First-principles data

crystal, symmetry, system, method, remark, result, experiment
InB3N4, P-6m2, -, PBE+D3(BJ), doubtful, cell length c 12.87 Å, -
CsTaS3, P63mc, +2% biaxial strain in the (0001) plane, HSE06@PBE, -, theoretical minimum vertical band gap 1.336 eV, -
Te2MoO9, Cmmm, -, DFT (PBEsol), doubtful, theoretical minimum vertical band gap 1.337 eV, -
perovskite caesium cadmium fluoride, -, -, DFT (PBEsol), -, volumetric mass density 5.653 g/cc; average nearest-neighbour interatomic distance 2.416 Å; a-axis length 4.461 Å; Cd-site bond length averaged over the 6 nearest neighbours 2.231 Å, "density = 5.639 g/cm³ (perovskite (cubic), 298 K, X-ray), a = 4.467 Å (cubic perovskite, 300 K, synchrotron powder x-ray diffraction)"
BiSbTe3, -, sheet, MACE-MPA-0+D3(BJ) (machine-learned potential), without LO-TO splitting, top zone-centre optical mode 182 cm^-1, -
Fe2PtNi9, No. 123, under uniaxial strain of -1% in the [100] direction, DFT-LDA, -, magnetic moment 0.95 Bohr magnetons per atom, -
WTeMoO9, No. 156, strained +3% in shear between [0001] and [1-100], DFT (PBEsol), doubtful, electron effective mass m* 0.72 m₀, -
Cs2AgTiF6, No. 225, at 3 gigapascals, DFT-LDA, -, magnetic moment 0.10 Bohr magnetons per atom, -
Ga4Al4N5P3, Pm, -2.25% uniaxial strain along [001], DFT (PBE), -, a-axis length 4.853 Å; b-axis lattice constant 3.436 Å; cell length c 13.66 Å; volumetric mass density 4.008 g/cc; average nearest-neighbour interatomic distance 1.999 Å; shortest bond length from Ga to its first coordination sphere 1.970 Å, -
MnFe2Co4Ni5, Pmmm, +3.6% uniaxial strain along [001], DFT (PBEsol), doubtful, strain energy 6.748 meV per atom, -
FePt2Ni, P4/mmm, +2% biaxial strain in the (110) plane, EAM (force field), -, strain energy 8.451 meV per atom; mean in-plane stress (negative in compression) 5.362 GPa, -
face-centered cubic platinum, -, -, MEAM (force field), -, structural energy difference ΔE relative to the hcp phase -22.32 meV per atom, -
CdSiP2, I-42d, -, DFT (PBE), -, hole effective mass (harmonic mean over directions) 0.257 m₀, hole mass = 0.7 m_e (chalcopyrite)
hafnium(IV) silicate, No. 216, +2% biaxial (001) strain at constant perpendicular cell length, DFT (PBE), -, minimum optical phonon frequency ω_min at the Γ point (imaginary modes negative) 121.5 cm^-1; average ε∞ 2.243, unstrained HfSiO4 (phase not stated): electronic permittivity = 3.8
Ti3Zr2N5, No. 166, -, MACE-MPA-0 (machine-learned potential), -, formation energy from the elements -1.72 eV atom⁻¹, -
epsilon-bismuth sesquioxide, No. 56, (100) in-plane biaxial strain of +1%, DFT (PBEsol), -, strain energy 0.805 meV per atom; mean in-plane stress (negative in compression) 0.890 GPa, -
Zn2SiGeN4, No. 7, (001) in-plane biaxial strain of -2%, mBJ, -, electron effective mass m* 0.32 m₀, -
GeSSe, -, "sheet, under an in-plane biaxial strain of +3%", PBE+D3(BJ), doubtful, electron affinity 6.03 eV, -
gold, No. 225, "under uniaxial strain of +1.6% in the [001] direction, other dimensions fixed", DFT (PBEsol), -, DOS near EF (about ±0.2 eV) 0.288 states/eV per atom; Fermi-surface average of vF 13.29 10⁵ m/s; strain energy 2.441 meV per atom; uniaxial stress (tension positive) 2.875 GPa, -
HfSiC2, No. 186, (0001) in-plane biaxial strain of +0.5%, DFT (PBE), -, minimum optical phonon frequency ω_min at the Γ point (imaginary modes negative) 25.81 cm^-1, -
scandium oxide chloride, No. 129, -, DFT (PBE), -, average ε∞ 3.919; long-wavelength index of refraction (isotropic average) 1.980; birefringence Δn (ne − no) -0.360, -
NaCl-type mercury(II) telluride, -, -, hybrid DFT (HSE06), -, theoretical energy gap 0.00 eV, "HgTe (F-43m): band gap = 0 eV (a semimetal, at an unstated temperature)"
CuAlSiSe4, I-4, +1.5% biaxial strain in the (001) plane, DFT (PBE), -, theoretical minimum vertical band gap 1.575 eV, -
InSb3Te6, -, sheet, hybrid DFT (HSE06), doubtful, electron affinity 4.68 eV, -